Formula & Space group & System & Functional & Remark & Result & experiment \\
\hline
rhombohedral LAO & - & - & r2SCANh & - & lattice parameter along the a axis 5.357 Å; c lattice constant 13.079 Å & a = 3.78 Å (perovskite) \\
Ruddlesden-Popper Ba$_2$S$_4$Zr & - & geometry: r2SCAN-rVV10 & HSE06 & - & calculated E$_g$^dir 1.52 eV & - \\
rhombohedral cesium iodate & R3m, No. 160 & - & BEEF-vdW & - & E$_f$ -0.99 eV per atom & CsIO3 (phase not stated): formation enthalpy = -526.3 kJ/mol, or -1.091 eV/atom (298 K) \\
Th3P4-type La$_3$S$_4$ & - & - & LAK & - & net spin moment 0.10 μB per atom & - \\
monoclinic hexavanadium tridecaoxide & C2/m, No. 12 & - & HSEsol & - & E$_f$ -2.54 eV per atom & formation enthalpy = -4420 kJ/mol (298 K) \\
monoclinic Hg$_3$Te$_4$Tl$_2$ & C2/c, No. 15 & - & MS2 & - & E$_f$ -0.18 eV per atom & - \\
monoclinic B$_2$O$_{10}$Pb$_4$S & P2$_1$/c, No. 14 & - & HSEsol & - & lattice parameter along the a axis 6.918 Å; b 15.858 Å; c lattice constant 9.469 Å; β 109.25 deg & - \\
alpha-PtZr & - & structure from r2SCAN relaxation & RPA & - & energy required to separate the solid into free neutral atoms 6.89 eV per atom & - \\
scheelite-type barium tungstate & - & - & rVV10 & - & volume per atom 17.0 Å³/atom & - \\
beta-K2SO4-type thallium selenate & - & - & MS2 & it relaxed far from the starting structure & lattice parameter along the a axis 7.924 Å; b 5.818 Å; c lattice constant 11.395 Å & a = 7.927, b = 6.086, c = 10.934 Å (291 K, diffraction, on the paper's own axes) \\
cubic iron(II) oxide & Fm-3m, No. 225 & - & revTPSS & - & E$_f$ -0.93 eV per atom & formation enthalpy = -272 kJ/mol (wüstite, 298.15 K, actual composition about Fe0.95O) \\
hexagonal BaO$_9$Si$_3$Ti & P-6c2, No. 188 & - & PBE+D3 & - & modulus of elasticity in shear (isotropic) 56.8 GPa; Young's modulus of a randomly oriented polycrystal 146 GPa; ν$_{iso}$ 0.285; single-crystal elastic constant C11 182 GPa; single-crystal elastic constant C12 65.4 GPa; single-crystal elastic constant C13 79.4 GPa & - \\
orthorhombic molybdenum tribromide & Pmmn, No. 59 & - & optB86b-vdW & - & μ$_{spin}$(Mo) 1.51 Bohr magnetons & - \\
rhombohedral O$_{12}$P$_3$RbTi$_2$ & R-3c, No. 167 & - & HSE06+D3 & - & E$_f$ -2.72 eV per atom & - \\
Nb2AlC MAX phase & P63/mmc & - & r2SCAN+D3 & - & B$_0$ 192 GPa & bulk modulus = 165 GPa (sound velocities) \\
rhombohedral lithium nitrate & R-3c, No. 167 & - & optB88-vdW & - & E$_f$ -1.12 eV per atom & formation enthalpy = -483.1 kJ/mol (298 K) \\